Computed values

According to rev-vdW-DF2, 2H-MoSe2 has a formation energy from the elements of -0.7 eV/atom. Experiment gives MoSe2 (P63/mmc) a formation enthalpy of -234.4 kJ/mol (298 K, fluorine combustion calorimetry).

At the r2SCAN+rVV10 level, rubidium tin oxide (Rb2Sn2O3) in Pmmn shows a formation energy from the elements of -1.6 eV/atom.

According to optB86b-vdW, MgGa2As2Se2S2 in P-3m1 has a mass per unit volume of 4.23 g/cm3 and a ΔE vs. competing phases of 6 meV/atom.

At the r2SCAN level, barium strontium silicide (Ba2SrSi) in I-4 shows a mass per unit volume of 3.92 g/cm3, an energy of cohesion of 2.88 eV/atom and an electronic density of states at the Fermi level N(EF) of 0.338 per eV per atom.

According to PBEsol, the Hg-Pb compound Hg3Pb in Cmmm has a volume per atom of 26 Å3/atom.

At the r2SCAN+rVV10 level, Sr2(O2)(OH)2 in C2/m shows a volume per atom of 13 Å3/atom.

At the HSE06 level, KLaSiSe4 in P21 shows a calculated smallest valence-to-conduction band separation at the same k-point of 3.13 eV.

At the r2SCAN, from the optical spectrum level, the Mg-Cu-Ga compound MgCuGa in Imma shows a free-carrier plasma frequency ωp of 6.26 eV.

At the r2SCAN+rVV10 level, thallium tantalum telluride (TlTa2Te4) in R-3m (remark: the magnetic order is undecided) shows a max. atomic moment of 0.31 μB, a magnetization of 0.00 T, a magnitude of the spin polarisation P at the Fermi energy of 0.0 % and an energy of the lowest non-ferromagnetic order relative to the ferromagnetic state of -1 meV per magnetic atom.

At the r2SCAN level, spinel CdGa2O4 in Fd-3m shows a largest principal effective mass of holes of 1.72 m_0, a splitting between the top two valence bands at the VBM of 0.31 eV, a minimum energy separation to the next conduction band for states near the CBM of 4.22 eV and a minimum energy spacing between the highest and second-highest valence bands near the band edge of 0.00 eV.

According to r2SCAN+rVV10, BaSiP2 in I-42d has a volume per atom of 24 Å3/atom.

According to r2SCAN, the Ca-Sn compound CaSn3 in Pm-3m has a mass per unit volume of 6.17 g/cm3, a ΔE vs. competing phases of 55 meV/atom and an electronic density of states at the Fermi level N(EF) of 0.22 per eV per atom. When it is measured, the density is 5.989 g/cm³ (298 K).

According to HSE06, Cu2Te in Fm-3m has a calculated smallest valence-to-conduction band separation at the same k-point of 0.82 eV, a mass per unit volume of 7.17 g/cm3 and a ΔE vs. competing phases of 68 meV/atom. Measurements on Cu2Te (phase not stated) find a density of 7.27 g/cm³.

At the PBEsol level, Sr2Cd2I in P63/mmc shows a phonon contribution to the resistivity at T = 300 K along the best-conducting axis of 23.53 uOhm cm, a ρ_max/ρ_min over crystal directions of 54.02, a phonon-limited electrical resistivity at 77 K from the Ziman formula of 7.76 uOhm cm, a temperature coefficient of the phonon-limited resistivity at 300 K of 0.341 % per K, a τ_Drude(300 K) of 13.0 fs and a plasma frequency (PBEsol) of 3.28 eV.

At the r2SCAN+rVV10 level, LaZrN2 in R-3m shows a calculated band gap of 0.0 eV.

According to r2SCANh, BaAs2Te2S2 in P-1 has a net spin moment of 0.0 Bohr magnetons per atom.

At the PBE level, calcium nickel arsenide (CaNi2As2) in I4/mmm shows a net spin moment of 0.0 Bohr magnetons per atom.

At the HSE06 level, CdIBr in Pmmn shows a calculated smallest valence-to-conduction band separation at the same k-point of 2.99 eV.

At the r2SCAN level, sodium scandium sulfide (NaScS2) in R-3m shows a calculated band gap of 2.1 eV.

According to HSE06, Tl2SrO2 in P-3m1 has a formation energy from the elements of -1.4 eV/atom.

According to r2SCAN+rVV10 with independent particles and HSE06's gap, KBrCl4 in I4/mcm has an independent-particle electronic dielectric constant of 4.57, an Abbe value of 7.6, a polarization anisotropy of the absorption onset of 0.03 eV and a linear absorption coefficient at a wavelength of 589 nm of 0.00 per μm.

According to HSE06, SiHCl in Pnma has a calculated band gap of 3.3 eV.

According to r2SCAN+rVV10, copper titanium telluride (Cu2TiTe3) in C2/m has a volume per atom of 23 Å3/atom. When it is measured, the volume is 22.98 Å³/atom (diffraction).

At the r2SCAN+rVV10 level, elpasolite K2NaInF6 shows a volume per atom of 15 Å3/atom.

At the Boltzmann equation in r2SCAN level, strontium uranium oxide (Sr3UO6) in P21/c (temperature: 300) shows an average κL at 300 K (BTE, r2SCAN) of 1.49 W/m·K.

According to r2SCAN, gold rhodium sulfide (AuRhS2) in R-3m (remark: without LO-TO splitting) has a highest Γ-point phonon frequency of 440 cm⁻¹.

At the r2SCAN level, the Pd-Ag-Cd compound Pd3Ag5Cd8 in Pmm2 shows a formation energy from the elements of -0.2 eV/atom.

At the PBEsol level, the La-Ni-Pt compound La2NiPt in Amm2 shows a logarithmically averaged phonon energy ħω_log of 8.4 meV, a London magnetic penetration depth of the defect-free crystal of 49 nm, a coherence length ξ of the defect-free superconductor of 873 nm and a twice the first moment of the Eliashberg function α²F(ω) of 49 meV².

According to HSE06, PbFCl-type ZrOS has a calculated band gap of 1.7 eV.

According to r2SCAN+rVV10, averaged at 300 K, Ca3GeTe4 in R3m has a direction-averaged hole mass of 0.44 m_0.

According to isotropic Eliashberg theory in PBEsol, the Ca-Pd-Cd compound Ca2Pd2Cd in Immm has a superconducting transition temperature from isotropic Eliashberg theory of 0.0 K.

At the r2SCAN level, uranium titanium boride (UTiB4) in P6/mmm shows a volume per atom of 10 Å3/atom.